Simulation summary

In the lab, BaO2 (I4/mmm) shows a volume of 16.33 Å³/atom (diffraction). PBEsol gives tetragonal BaO2 (I4/mmm) a volume of 16.0 A^3/atom.

PBEsol gives Ga3Al2As3Bi2 (R3m) a volume of 26.3 A^3/atom.

PBEsol gives ordered CdSe0.75Te0.25 (P3m1) (uniaxial strain ε = -3% along [0001]) a volume of 29.3 A^3/atom.

PET-OMAD-S (machine-learned potential) predicts that CuPt-ordered In0.5Ga0.5Sb has a volume of 31.6 A^3/atom.

When Sb (R-3m) is measured, the volume is 30.21 Å³/atom (299 K, diffraction). PBE gives rhombohedral Sb (R-3m) a volume of 32.1 A^3/atom.

Experimentally, HfGeO4 (I41/a) has a volume of 10.34 Å³/atom (diffraction). PBE predicts that HfGeO4 (I-4m2) has a volume of 12.7 A^3/atom.

Measurements on unstrained Sr5Si3 (I4/mcm) find a volume of 32.17 Å³/atom (298 K, diffraction). PBE gives Sr5Si3 (I4/mcm) (+1.5% (001) biaxial strain) a volume of 32.9 A^3/atom.

optB88-vdW predicts that PbCaTe2 (P4/mmm) (+2.4% (001) biaxial strain) has a volume of 36.0 A^3/atom.

PBEsol gives TiZrHf2N4 (Cmmm) (at a pressure of 4 GPa) a volume of 10.8 A^3/atom.

LDA gives Ga4TeSe2S (P3m1) a volume of 24.3 A^3/atom.

As measured, unstrained SnZnCu2Se4 (I-42m) has a volume of 22.93 Å³/atom (diffraction). PBEsol predicts that kesterite SnZnCu2Se4 (+2% (001) biaxial strain) has a volume of 23.3 A^3/atom.

PBEsol gives TlNaSb2Te4 (C2/m) a volume of 31.7 A^3/atom.

When Pb (Fm-3m) is measured, the volume is 30.32 Å³/atom (diffraction). r2SCAN predicts that Pb (Im-3m) has a volume of 30.7 A^3/atom.

vdW-DF-cx gives TlCu2Lu (Fm-3m) a volume of 17.3 A^3/atom.

r2SCAN gives Al2In4N5Sb (Cm) a volume of 17.0 A^3/atom.

Experiment gives AgBr (Fm-3m) a volume of 24.04 Å³/atom (diffraction). PET-OMAD-S (machine-learned potential) gives AgBr (F-43m) a volume of 28.9 A^3/atom.

SevenNet-l3i5 (machine-learned potential) predicts that SnAl2PbO6 (R32) has a volume of 11.0 A^3/atom.

Stillinger-Weber (force field) gives Cd5S3Se2 (R3m) a volume of 25.9 A^3/atom.

PBEsol predicts that ordered In0.5Ga1.5O3 (Cm) (+0.5% (010) biaxial strain) has a volume of 11.7 A^3/atom.

Experimentally, CrPO4 (Imma) has a volume of 11.74 Å³/atom (diffraction). r2SCAN gives β-CrPO4 (Cmcm) (remark: not the ground state) a volume of 10.3 A^3/atom.

SevenNet-l3i5 (machine-learned potential) predicts that ordered InSb0.5As0.5 (P-4m2) has a volume of 33.0 A^3/atom.

PBEsol predicts that Nb2PbCaO6 (P4/mmm) has a volume of 12.9 A^3/atom.

PBE+D3(BJ) gives KCsO (F-43m) (+0.8% (111) biaxial strain) a volume of 25.7 A^3/atom.

PBE gives TaLiF3 (P63/mmc) a volume of 18.1 A^3/atom.

PBE+D3(BJ) gives MoWTa2Se8 (Pmm2) (+3.6% (010) biaxial strain) a volume of 21.7 A^3/atom.

r2SCAN+D4 gives Bi3SbSe3Te3 (R3m) a volume of 31.6 A^3/atom.

PBE gives LuYLa2O6 (Pm) (+1.6% (100) biaxial strain) a volume of 15.2 A^3/atom.

rigid-ion Morse (force field) predicts that Sr3Ti2SnO9 (P4/mmm) (-1.6% uniaxial strain along [001]) has a volume of 12.5 A^3/atom.

MACE-MPA-0 (machine-learned potential) predicts that Pd2PbO3 (Cmmm) has a volume of 15.2 A^3/atom.

r2SCAN gives TaTiSi4 (F222) (-1% (010) biaxial strain) a volume of 14.0 A^3/atom.

In the lab, Au3RbSe2 (P-3m1) shows a volume of 28.17 Å³/atom (diffraction). r2SCAN predicts that Au3RbSe2 (P-3m1) has a volume of 29.8 A^3/atom.

rigid-ion Morse (force field) predicts that ZrSnCa2O6 (Fm-3m) (at a pressure of 15 GPa) has a volume of 12.5 A^3/atom.